* (11-20) Y₂OTe₂ surface [#187], 4.0 Å film: GGA-PBE surface energy σ 0.50 J/m2
* (11-20) HgCdSSe surface [#160], 8.5 Å film: HSE03 computed lowest direct bandgap 1.694 eV
* Ta₂O₅ (tantalum pentoxide) [#59], (100) surface plane, 3.8 Å film: HSE06@PBE computed lowest direct bandgap 4.913 eV; vs measured: bulk Ta2O5 (Amm2): band gap = 4.0 eV (powder, diffuse reflectance)
* HfNiGe2 [Pmn21], (100) surface, 7.8 Å film: GGA-PBEsol surface energy σ 1.45 J/m2
* WNbS₄ [#8], sheet, 1 layer: PBE+rVV10L E_vac − EF 5.90 eV
* ordered Hf₀.₇₅Zr₀.₂₅O₂ [#25], Y dopant on a Hf site (Y_Hf) (site 1 of 2), 1 in 6: SCAN (remark: doubtful: it includes the strain energy of another functional's geometry) substitution energy 2.68 eV
* (110) chalcopyrite silver aluminum selenide surface, 4.2 Å film: LDA ionization potential 6.20 eV
* Si (silicon) [#12], neutral monovacancy (V_Si) (site 2 of 4), 48-atom cell: HSE (remark: doubtful) net μ_spin per cell 2 μ_B